{"formula": "rhombohedral Br6 Np1 Pb1", "sg": "R-3, No. 148", "xc": "r²SCAN+rVV10", "volume [Å³/atom]": 34.3}
{"formula": "C4H7N3O4S", "sg": "P21/c", "xc": "r²SCAN+rVV10", "volume [Å³/atom]": 9.1, "experiment": "volume = 9.78 Å³/atom (293 K, diffraction)"}
{"formula": "Cr3Cl5F", "sg": "Cmmm", "xc": "r²SCAN+U+rVV10", "volume [Å³/atom]": 21.4}
{"formula": "Ba2PdCmO6", "sg": "Fm-3m", "xc": "r2SCAN meta-GGA", "volume [Å³/atom]": 14.7}
{"formula": "Ca2PdSn6", "sg": "Amm2", "xc": "r2SCAN meta-GGA", "volume [Å³/atom]": 27.0}
{"formula": "orthorhombic Ni2 Pd2 Pt1", "sg": "Immm, No. 71", "xc": "r2SCAN meta-GGA", "volume [Å³/atom]": 13.4}
{"formula": "hexagonal Cu1 Ga1 La1", "sg": "P-6m2, No. 187", "xc": "r2SCAN meta-GGA", "volume [Å³/atom]": 22.1}
{"formula": "orthorhombic Br8 O1 Pa2", "sg": "Immm, No. 71", "xc": "r²SCAN+rVV10", "volume [Å³/atom]": 37.1}
{"formula": "orthorhombic In1 Mg1 Sr3", "sg": "Cmcm, No. 63", "xc": "r2SCAN meta-GGA", "volume [Å³/atom]": 38.8}
{"formula": "orthorhombic Ag1 Ga2 Sr2", "sg": "Amm2, No. 38", "xc": "r2SCAN meta-GGA", "volume [Å³/atom]": 26.7}
{"formula": "La3ScSb4", "sg": "P2/c", "xc": "r²SCAN+rVV10", "volume [Å³/atom]": 32.4}
{"formula": "orthorhombic Co1 Mn1 Sc1", "sg": "Imma, No. 74", "xc": "r2SCAN meta-GGA", "volume [Å³/atom]": 15.0}
{"formula": "rhombohedral silver aluminum diselenide (AgAlSe2)", "sg": "R-3m, No. 166", "xc": "r2SCAN meta-GGA", "volume [Å³/atom]": 23.2, "experiment": "AgAlSe2 (I-42d): volume = 23.83 Å³/atom (diffraction)"}
{"formula": "RbAcPtO3", "sg": "C2/m", "xc": "r2SCAN meta-GGA", "volume [Å³/atom]": 18.0}
{"formula": "rhombohedral Cs2 In1 O12 Pu3", "sg": "R-3m, No. 166", "xc": "r2SCAN meta-GGA", "volume [Å³/atom]": 18.2}
{"formula": "tetragonal Ge4 Ir3 La2 Nb1", "sg": "P-4m2, No. 115", "xc": "r2SCAN meta-GGA", "volume [Å³/atom]": 19.4}
{"formula": "La3Ge7", "sg": "Cmmm", "xc": "r2SCAN meta-GGA", "volume [Å³/atom]": 23.6}
{"formula": "cubic Cr4 Ir1 Rh1", "sg": "F-43m, No. 216", "xc": "r2SCAN meta-GGA", "volume [Å³/atom]": 12.1}
{"formula": "tetragonal O1 Po1 Zr1", "sg": "P4/nmm, No. 129", "xc": "r²SCAN+rVV10", "volume [Å³/atom]": 21.1}
{"formula": "monoclinic silver antimony disulfide (AgSbS2)", "sg": "P21/m, No. 11", "xc": "r²SCAN+rVV10", "volume [Å³/atom]": 22.5, "experiment": "AgSbS2 (C2/c): volume = 23.17 Å³/atom (diffraction)"}
{"formula": "monoclinic C5H12F5N2P", "sg": "Cc, No. 9", "xc": "r²SCAN+rVV10", "volume [Å³/atom]": 8.3, "experiment": "volume = 9.04 Å³/atom (173 K, diffraction)"}
{"formula": "rhombohedral C20H13I", "sg": "R-3, No. 148", "xc": "r²SCAN+rVV10", "volume [Å³/atom]": 10.1}
{"formula": "cubic Fe4 Nb1 Ni1", "sg": "F-43m, No. 216", "xc": "r2SCAN meta-GGA", "volume [Å³/atom]": 12.6}
{"formula": "trigonal Au3 Ca4 Pd2", "sg": "P-3m1, No. 164", "xc": "r2SCAN meta-GGA", "volume [Å³/atom]": 22.0}